Calculated properties

211 MAX phase AlV2C
functional: PBE
enthalpy of formation: -0.5 eV atom⁻¹
experimental value: formation enthalpy = -188 kJ/mol (give or take 0.037, at 298 K, from a reaction's equilibrium temperature)

MoNbCN in P3m1
functional: revPBE
enthalpy of formation: -0.4 eV atom⁻¹

Pt5La in P6/mmm
functional: PBEsol
enthalpy of formation: -0.7 eV atom⁻¹

Zr2CN in P-3m1
functional: LDA
enthalpy of formation: -1.5 eV atom⁻¹